r²SCAN run on trigonal Ni₂Pd₄Cu₃In₃ in P3m1, no. 156 finished: lattice parameter a = 4.364 Å, c lattice constant = 10.69 Å, volumetric mass density = 10.15 g/cm³, ⟨dNN⟩ = 2.584 Å
r2SCAN+D3(BJ) run on Sb3AsS3 in R-3m, +0.75% biaxial strain in the (0001) plane finished: lattice parameter a = 3.948 Å, c lattice constant = 78.10 Å, volumetric mass density = 5.070 g/cm³, ⟨dNN⟩ = 2.707 Å, minimum first-shell coordination distance d_min of Sb = 2.664 Å, longest Sb–neighbour distance in the first coordination sphere = 2.895 Å
r2SCAN+D3(BJ) run on triclinic C₇H₃ClN₂O₂ in P1̄, no. 2 finished: lattice parameter a = 7.099 Å, b-axis lattice constant = 7.477 Å, c lattice constant = 7.686 Å, volumetric mass density = 1.662 g/cm³, ⟨dNN⟩ = 1.223 Å, minimum first-shell coordination distance d_min of H = 1.080 Å; vs experimental value: a = 7.226, b = 7.761, c = 7.797 Å (single crystal, 294 K, single-crystal X-ray diffraction, on the paper's own axes)
GGA-PBEsol run on VWO4 in Pmn21 finished: lattice parameter a = 2.790 Å, b-axis lattice constant = 9.719 Å, c lattice constant = 4.939 Å, volumetric mass density = 7.408 g/cm³, ⟨dNN⟩ = 1.926 Å
PBE+U run on Cd2CrAlO5 in Ima2 finished: lattice parameter a = 14.89 Å, b-axis lattice constant = 5.398 Å, c lattice constant = 5.391 Å
r²SCAN run on Ba5SrTi4O14 in Amm2, +1% uniaxial strain along [001] finished: lattice parameter a = 5.634 Å, b-axis lattice constant = 5.635 Å, c lattice constant = 21.38 Å, volumetric mass density = 5.821 g/cm³, ⟨dNN⟩ = 2.170 Å, minimum first-shell coordination distance d_min of Sr = 2.638 Å
GGA-PBEsol run on LaFe2Ge in P63/mmc finished: lattice parameter a = 4.126 Å, c lattice constant = 9.979 Å, volumetric mass density = 7.298 g/cm³, ⟨dNN⟩ = 2.473 Å
r²SCAN run on SrCu6F8 in R-3, +1.5% biaxial strain in the (0001) plane finished: lattice parameter a = 8.671 Å, c lattice constant = 8.678 Å, volumetric mass density = 5.474 g/cm³, ⟨dNN⟩ = 2.002 Å, minimum first-shell coordination distance d_min of Cu = 1.957 Å, longest Cu–neighbour distance in the first coordination sphere = 2.163 Å
HSE06+D3 run on triclinic C₂₆H₈Br₂F₁₄N₂O₄ in P1̄, no. 2 finished: lattice parameter a = 5.338 Å, volumetric mass density = 2.135 g/cm³, ⟨dNN⟩ = 1.287 Å, minimum first-shell coordination distance d_min of Br = 1.882 Å, longest Br–neighbour distance in the first coordination sphere = 1.882 Å
HSE06+D3 run on triclinic C₅H₄N₂O₃Se₂ in P1̄, no. 2, pressurized to 2 GPa finished: lattice parameter a = 5.835 Å, b-axis lattice constant = 7.322 Å, c lattice constant = 8.880 Å, volumetric mass density = 2.857 g/cm³, ⟨dNN⟩ = 1.247 Å, avg. NN distance at the Se site (2 neighbors) = 1.883 Å
r2SCAN+D3(BJ) run on C5H8F4N2O in C2/c, at 1.5 GPa finished: lattice parameter a = 9.792 Å, b-axis lattice constant = 10.35 Å, c lattice constant = 6.595 Å, volumetric mass density = 1.956 g/cm³, ⟨dNN⟩ = 1.227 Å, minimum first-shell coordination distance d_min of C = 1.089 Å; vs experimental value: C5H8F4N2O (C2/c): a = 10.33, b = 10.607, c = 6.864 Å (93 K, on the paper's own axes)
GGA-PBEsol run on monoclinic Y₄FeRuCo₂ in Pm, no. 6, biaxial ε∥ = -0.75%, (010) plane finished: lattice parameter a = 5.389 Å, b-axis lattice constant = 3.916 Å, c lattice constant = 7.917 Å, volumetric mass density = 6.539 g/cm³, ⟨dNN⟩ = 2.537 Å, minimum first-shell coordination distance d_min of Fe = 2.208 Å
r²SCAN run on AlNi in C2/m, -1.5% biaxial strain in the (001) plane finished: lattice parameter a = 11.35 Å, b-axis lattice constant = 3.891 Å, c lattice constant = 6.607 Å, volumetric mass density = 5.753 g/cm³, ⟨dNN⟩ = 2.380 Å, minimum first-shell coordination distance d_min of Ni = 2.341 Å; vs experimental value: unstrained AlNi (Pm-3m): density = 5.86 g/cm³
r²SCAN run on Si3C2Ge in C222, at 3 GPa finished: lattice parameter a = 4.703 Å, b-axis lattice constant = 14.07 Å, c lattice constant = 4.743 Å, volumetric mass density = 3.829 g/cm³, ⟨dNN⟩ = 1.992 Å, minimum first-shell coordination distance d_min of Ge = 2.237 Å
r2SCAN+D3(BJ) run on monoclinic TiVSn₂S₈ in P2/m, no. 10, biaxial ε∥ = +2%, (001) plane finished: lattice parameter a = 5.826 Å, b-axis lattice constant = 7.160 Å, c lattice constant = 6.184 Å, volumetric mass density = 3.817 g/cm³, ⟨dNN⟩ = 2.446 Å, minimum first-shell coordination distance d_min of S = 2.405 Å
HSE run on tetragonal NaNbWO₆ in P4̄2₁m, no. 113 finished: lattice parameter a = 4.738 Å, c lattice constant = 9.972 Å, volumetric mass density = 5.872 g/cm³, ⟨dNN⟩ = 1.903 Å, minimum first-shell coordination distance d_min of Nb = 1.887 Å, longest Nb–neighbour distance in the first coordination sphere = 2.057 Å